{"formula": "ZrTiIr4Cu2", "sg": "P4/mmm", "case": "SL with (m, n) = (1, 1)", "xc": "r2SCAN", "density ρ [g cm⁻³]": 14.90, "nearest-neighbor distance averaged over all atoms [Å]": 2.672, "length of lattice vector a [Å]": 3.962, "lattice constant c [Å]": 7.348, "mean Zr–neighbor distance (12 nearest neighbors) [Å]": 2.776, "mean Ti–neighbor distance (12 nearest neighbors) [Å]": 2.695}
{"formula": "Sr2La2LiCuS2Te4", "sg": "Amm2", "case": "SL with (m, n) = (1, 1)", "xc": "r2SCAN", "density ρ [g cm⁻³]": 5.225, "nearest-neighbor distance averaged over all atoms [Å]": 2.749, "length of lattice vector a [Å]": 11.00, "lattice parameter b [Å]": 4.403, "lattice constant c [Å]": 14.41, "mean Li–neighbor distance (4 nearest neighbors) [Å]": 2.653}
{"formula": "VAgAu", "sg": "C2/m", "case": "SL with (m, n) = (2, 2)", "xc": "r2SCAN", "density ρ [g cm⁻³]": 12.05, "nearest-neighbor distance averaged over all atoms [Å]": 2.495, "length of lattice vector a [Å]": 4.958, "lattice parameter b [Å]": 8.472, "lattice constant c [Å]": 9.427, "cell angle beta (conventional cell) [degrees]": 97.93}
{"formula": "Fe3Ni3C2", "sg": "P321", "case": "SL with (m, n) = (1, 1)", "xc": "PBEsol", "density ρ [g cm⁻³]": 7.950, "nearest-neighbor distance averaged over all atoms [Å]": 1.880, "length of lattice vector a [Å]": 4.531, "lattice constant c [Å]": 4.318, "mean Fe–neighbor distance (2 nearest neighbors) [Å]": 1.882, "mean Ni–neighbor distance (2 nearest neighbors) [Å]": 1.879}
{"formula": "TaIr3", "sg": "P63/mmc", "xc": "r2SCAN", "density ρ [g cm⁻³]": 21.13, "nearest-neighbor distance averaged over all atoms [Å]": 2.740, "length of lattice vector a [Å]": 5.549, "lattice constant c [Å]": 4.465, "mean Ta–neighbor distance (12 nearest neighbors) [Å]": 2.768, "experiment": "TaIr3 (Pm-3m): density 20.6 g/cm³ (approximate)"}
{"formula": "Pt2Co3Cu3", "sg": "R-3m", "case": "SL with (m, n) = (1, 1)", "xc": "PBEsol", "density ρ [g cm⁻³]": 13.03, "nearest-neighbor distance averaged over all atoms [Å]": 2.564, "length of lattice vector a [Å]": 5.127, "lattice constant c [Å]": 12.72, "mean Cu–neighbor distance (12 nearest neighbors) [Å]": 2.575, "mean Co–neighbor distance (12 nearest neighbors) [Å]": 2.575}
{"formula": "rock-salt manganous oxide", "xc": "r2SCAN", "remark": "not the ground state", "density ρ [g cm⁻³]": 5.340, "nearest-neighbor distance averaged over all atoms [Å]": 2.226, "length of lattice vector a [Å]": 4.452, "mean Mn–neighbor distance (6 nearest neighbors) [Å]": 2.226, "experiment": "density 5.39 g/cm³ (single crystal, 298 K), a = 4.445 Å (rocksalt, 300 K, diffraction)"}
{"formula": "YTiGe", "sg": "P4/nmm", "xc": "PBEsol", "density ρ [g cm⁻³]": 5.700, "nearest-neighbor distance averaged over all atoms [Å]": 2.795, "length of lattice vector a [Å]": 4.011, "lattice constant c [Å]": 7.586, "mean Y–neighbor distance (9 nearest neighbors) [Å]": 3.115, "experiment": "a = 4.034, c = 7.6 Å (powder X-ray diffraction)"}
{"formula": "Cu3In", "sg": "Pm-3m", "xc": "r2SCAN", "density ρ [g cm⁻³]": 9.150, "nearest-neighbor distance averaged over all atoms [Å]": 2.696, "length of lattice vector a [Å]": 3.813, "mean Cu–neighbor distance (12 nearest neighbors) [Å]": 2.696}
{"formula": "Zr2Si (dizirconium silicide)", "sg": "P4/nmm", "xc": "r2SCAN", "density ρ [g cm⁻³]": 5.938, "nearest-neighbor distance averaged over all atoms [Å]": 2.782, "length of lattice vector a [Å]": 3.922, "lattice constant c [Å]": 7.656, "mean Zr–neighbor distance (5 nearest neighbors) [Å]": 2.817, "experiment": "Zr2Si (C16 tetragonal, I4/mcm): density 5.96 g/cm³"}
{"formula": "Cs2BiSbS4", "sg": "R3m", "case": "SL with (m, n) = (2, 2)", "xc": "HSE06", "density ρ [g cm⁻³]": 5.035, "nearest-neighbor distance averaged over all atoms [Å]": 2.981, "length of lattice vector a [Å]": 4.127, "lattice constant c [Å]": 97.26, "mean Bi–neighbor distance (6 nearest neighbors) [Å]": 2.845, "mean Sb–neighbor distance (6 nearest neighbors) [Å]": 2.802}
{"formula": "Y3AsTe2", "sg": "P-3m1", "xc": "r2SCAN", "density ρ [g cm⁻³]": 5.958, "nearest-neighbor distance averaged over all atoms [Å]": 2.974, "length of lattice vector a [Å]": 4.245, "lattice constant c [Å]": 10.66, "mean As–neighbor distance (6 nearest neighbors) [Å]": 2.875}
{"formula": "Sc3B", "sg": "R-3m", "xc": "PBEsol", "density ρ [g cm⁻³]": 3.064, "nearest-neighbor distance averaged over all atoms [Å]": 2.606, "length of lattice vector a [Å]": 3.255, "lattice constant c [Å]": 25.81, "mean B–neighbor distance (6 nearest neighbors) [Å]": 2.390}
{"formula": "TaFe2Ni2Zn", "sg": "Imm2", "case": "SL with (m, n) = (1, 1)", "xc": "PBEsol", "density ρ [g cm⁻³]": 10.96, "nearest-neighbor distance averaged over all atoms [Å]": 2.436, "length of lattice vector a [Å]": 4.610, "lattice parameter b [Å]": 4.678, "lattice constant c [Å]": 6.681, "mean Fe–neighbor distance (6 nearest neighbors) [Å]": 2.330}
{"formula": "LaSc3P4", "sg": "Cmmm", "xc": "r2SCAN", "density ρ [g cm⁻³]": 3.909, "nearest-neighbor distance averaged over all atoms [Å]": 2.709, "length of lattice vector a [Å]": 7.820, "lattice parameter b [Å]": 11.05, "lattice constant c [Å]": 3.911, "mean P–neighbor distance (6 nearest neighbors) [Å]": 2.766}
{"formula": "NbSe2", "sg": "R-3m", "xc": "r²SCAN+D3(BJ)", "density ρ [g cm⁻³]": 6.269, "nearest-neighbor distance averaged over all atoms [Å]": 2.598, "length of lattice vector a [Å]": 3.480, "lattice constant c [Å]": 38.01, "mean Nb–neighbor distance (6 nearest neighbors) [Å]": 2.599, "experiment": "NbSe2 (2H, P63/mmc): density 6.3 g/cm³"}